Calculated properties

| Formula | Symmetry | System | experiment | Functional | Theoretical minimum direct band gap [eV] |
|---|---|---|---|---|---|
| sodium aluminum iodide (NaAlI₄) | I4̄, No. 82 | - | - | DFT-HSE06 | 4.966 |
| wurtzite gallium monophosphide | - | -1.5% biaxial strain in the (11-20) plane | GaP (P63mc): band gap 2.19 eV (nanostructure, film, 10 K, photoluminescence excitation) | DFT-HSE06 | 2.059 |